Calculated properties

AuCoO₂ (#194), under uniaxial strain of -1.5% in the [0001] direction; HISS+SOC; computed band gap: 1.68 eV
Y₄SnAsS₂ (#10); DFT-HSE06; computed band gap: 0.00 eV
AuHgGa₂ (#63); DFT-HSE06; computed band gap: 0.00 eV
Mg₂PbZnTe₄ (#6), under uniaxial strain of +1% in the [100] direction; TPSSh; computed band gap: 1.21 eV
AgRuNi₂C (#123); DFT-HSE06; computed band gap: 0.00 eV
filled beta-cristobalite-type CsTaN₂; mBJ; computed band gap: 2.83 eV; vs observed: band gap = 2.2 eV (powder, diffuse reflectance)
Cs₂RbSbF₆ (#87); DFT-HSE06; computed band gap: 5.30 eV
ordered Hf₀.₂₅Zr₀.₇₅Si₂ (#2); HSE12; computed band gap: 0.00 eV
Tl₂TeCl₄Br₂ (#139), cell parameters taken from Cs₂TeCl₄Br₂; OFR2; computed band gap: 2.17 eV
Zr₃O (#182), under 20 GPa pressure; rSCAN; computed band gap: 0.00 eV
ordered CoRuGe₀.₅Si₀.₅ (#99); DFT-PBEsol; computed band gap: 0.00 eV
MgSiO₃ post-perovskite (#63); DFT-HSE06; computed band gap: 7.10 eV; vs observed: MgSiO3 (enstatite, Pbca): band gap = 8.8 eV (300 K, normal-incidence specular reflectance)
BaSrFe2O6 (P4/mmm), +6.75% shear strain between [001] and [100]; DFT-HSE06; computed band gap: 0.00 eV
Ca₃HfMn₂O₉ (#164); DFT-PBEsol; computed band gap: 1.76 eV
S (P21/c), at 2 GPa; rev-vdW-DF2; computed band gap: 1.92 eV; vs observed: S (Fddd) at ambient pressure: band gap = 2.5 eV
YAg2Ga2 (I4/mmm), on the lattice of YAg2Si2; HSE12s; computed band gap: 0.00 eV
CdPb₃SSe₃ (#44), Imm2-ordered, unlike-pair fraction 50%; M06; computed band gap: 1.32 eV
Fe3B (I-42m), +3% biaxial strain in the (001) plane; OFR2; computed band gap: 0.00 eV
delafossite CuInO₂ (#166), applied [0001]–[112̄0] shear of +2.25%; PBEsol+D3; computed band gap: 0.29 eV
Ta₂W₄Mo (#166); DFT-r2SCAN; computed band gap: 0.00 eV
L21 MnCo₂Si, (001)-plane biaxial strain: +1.2%; PBEsol+DMFT; computed band gap: 0.00 eV; vs observed: unstrained MnCo2Si (full-Heusler, Fm-3m): band gap = 0 eV (metallic, no gap)
K₅AuAs₂ (#166); DFT-HSE06; computed band gap: 1.34 eV
PbCu₂O₂ (#141); DFT-HSE06; computed band gap: 1.71 eV; vs observed: PbCu2O2 (C2/c): band gap = 1.7 eV (powder, optical measurement)
SnTaVS₆ (#162); HSE06+D3(BJ) (remark: not the ground state); computed band gap: 0.00 eV
SnSe₂ (#227), cell parameters taken from SnS₂; DFT-PBEsol; computed band gap: 0.00 eV; vs observed: unstrained SnSe2 (1T layered hexagonal (trigonal), P-3m1): band gap = 1.0 eV (optical absorption)
C₆H₁₁NO₅ (#1); HSE06+D3(BJ); computed band gap: 6.62 eV
CdCu₂O₃ (#65); DFT-HSE06; computed band gap: 0.00 eV
V₃ZnN₂ (#194); DFT-r2SCAN; computed band gap: 0.00 eV
Rh₈Ge (#139), (110)-plane biaxial strain: +3%, cell clamped out of plane; r²SCAN+rVV10; computed band gap: 0.00 eV
Gd₂Rh₃Al (#166), under 7.5 GPa pressure; DFT-HSE06; computed band gap: 0.00 eV
CH₄As₂O (#113), under 3 GPa pressure; rVV10; computed band gap: 0.87 eV
TaCo3B2 (P6/mmm); DFT-HSE06; computed band gap: 0.00 eV